1. Ba4SiGeO8 in Pmn2_1, #31, under 4 GPa pressure: PBEsol mean atomic volume 15.3 Å³/atom
2. TaMoAu2 in Pmmm, #47: r²SCAN mean atomic volume 16.7 Å³/atom
3. Zr2HfNbSe8 in C2/m, #12, (100) in-plane biaxial strain of +1%: rVV10 mean atomic volume 25.3 Å³/atom
4. antifluorite lithium polonide: PBEsol mean atomic volume 24.4 Å³/atom
5. ZnHgSeTe in P3m1, #156, (001) in-plane biaxial strain of -1.5%: PBEsol mean atomic volume 27.7 Å³/atom
6. B3P2Sb in P3m1, #156, (0001) in-plane biaxial strain of +0.75%: AM05 mean atomic volume 13.8 Å³/atom
7. NaZnAsO4 in I-4: r²SCAN-L mean atomic volume 14.9 Å³/atom
8. Ga6As5Sb in Pmm2, #25: PBEsol mean atomic volume 23.6 Å³/atom
9. Ti2GaN in P6_3/mmc, #194: MS-B86bl mean atomic volume 13.0 Å³/atom
10. RbCaH2F in P4/mmm, #123: N12 mean atomic volume 17.7 Å³/atom
11. LaRhGe in P4/nmm, #129: BLYP mean atomic volume 23.4 Å³/atom
12. BaSrMo2O8 in Pm, #6, (100) in-plane biaxial strain of +0.8%: HSE06 mean atomic volume 16.9 Å³/atom
13. Ti2Pt2GeC in R3m, #160: rev-vdW-DF2 mean atomic volume 16.2 Å³/atom
14. CsCl-type AuZn: r²SCAN mean atomic volume 15.6 Å³/atom; vs observed: volume 15.58 Å³/atom (diffraction)
15. Zn2YSnN in P4/mmm, #123: r²SCAN mean atomic volume 17.5 Å³/atom
16. LuZr3In2 in P-3m1, #164: HSE06 mean atomic volume 23.3 Å³/atom